Computed values

formula; symmetry; case; theory; remark; V/N [Å^3/atom]; measured
GeSn2SSe2; P3m1; -; r²SCAN+rVV10; -; 24.9; -
B1 ZnO; -; (111) biaxial strain, ε = -1%; rigid-ion Morse (force field); -; 8.9; unstrained ZnO (P63mc): volume = 11.90 Å³/atom (293 K, diffraction)
LiPd2Sn; Fm-3m, no. 225; -; PET-MAD-S 1.6 (machine-learned potential); -; 15.6; volume = 15.36 Å³/atom (diffraction)
In4N3As; Pmm2; at 20 GPa; DFT (PBEsol); -; 15.7; -
HfTiN2; P4/mmm; -; DFT (PBEsol); -; 10.5; -
Rb2Sn2H5Br; P4/mmm; -; PBE+D3; -; 22.0; -
LaZn; Pm-3m, no. 221; -; vdW-DF; -; 27.5; volume = 26.37 Å³/atom (diffraction)
spinel Sn3N4; -; -; DFT (PBEsol); -; 13.1; -
CoAgCu4; Cm, no. 8; -; DFT (PBEsol); -; 12.2; -
ordered GaTe0.5Se0.5; Cm, no. 8; -; PBE+D3(BJ); -; 27.3; -
TiMo3Se4Te4; Pm, no. 6; -; rev-vdW-DF2; -; 23.4; -
ordered PbZr0.5Ti0.5O3; Pmm2, no. 25; -; MACE-MPA-0 (machine-learned potential); doubtful: it relaxed to a cell whose proportions differ from the given one's by over 8%; 14.7; -
MoRu2Al; Fm-3m, no. 225; at p = 3 GPa; r²SCAN+rVV10; -; 13.8; -
ordered Sn0.375Si0.625; C2/c, no. 15; -; DFT (PBE); -; 25.7; -
ordered Mg0.25Cd0.25Zn0.5O; Pm, no. 6; -; DFT (PBE); -; 13.4; -
AlBNP; P-6m2, no. 187; -; PET-MAD-S 1.6+D3(BJ) (machine-learned potential); -; 14.8; -
NaAgClBr; R3m, no. 160; -; DFT (r2SCAN); -; 23.3; -
Mg2TiGeO6; R3, no. 146; (10-10) biaxial strain, ε = -2.4%; DFT (PBE); -; 10.0; -
wurtzite AlAs; -; -; DFT (PBEsol); -; 22.9; AlAs (F-43m): volume = 22.67 Å³/atom (diffraction)
HfSnS2Se2; P3m1, no. 156; at p = 1 GPa; PBE+D3(BJ); -; 23.1; -
Hf2ZrSe6; P-31m, no. 162; at p = 6 GPa; DFT (LDA); -; 20.9; -
NaLaSn2O6; Imm2, no. 44; at p = 12 GPa; MACE-MPA-0 (machine-learned potential); -; 12.3; -
CdIn2Se4; I-42m, no. 121; at p = 4.5 GPa; DFT (PBE); -; 26.6; -
Zn6SSe5; P3m1; -; PET-MAD-S 1.6 (machine-learned potential); -; 22.2; -
WSeTe; P3m1, no. 156; -; DFT (LDA); -; 21.9; -
Sn3Ge4Te7; C2/m, no. 12; (010) biaxial strain, ε = +1.5%; DFT (r2SCAN); -; 29.6; -
Cs3BrI2; I4/mmm; -0.75% biaxial strain in the (001) plane; DFT (r2SCAN); -; 55.2; -
ordered GeS0.25Se0.625Te0.125; Pm, no. 6; -2% uniaxial strain parallel to [100]; rev-vdW-DF2; -; 23.4; -
ordered Sn0.0625Ge0.3125Si0.625; P1, no. 1; -; DFT (PBEsol); -; 21.7; -
B20 RuGe; -; (001) biaxial strain, ε = -3%; PET-OMat-S (machine-learned potential); -; 14.3; -
ordered Hf1.5Ti0.5AlC; P-3m1, no. 164; P-3m1 ordering, 17% unlike pairs; DFT (PBEsol); -; 15.6; -
rock-salt BaSe; Fm-3m; -; r²SCAN+D3(BJ); -; 36.4; volume = 35.94 Å³/atom (diffraction)